Benchmark for Zr2Te4O11Cl2 (P-1)

### Volume
| source | value | notes |
|---|---|---|
| r²SCAN+rVV10 | 16.79 Å³/atom | calculated |
| experiment | 16.95 Å³/atom | 100 K, diffraction |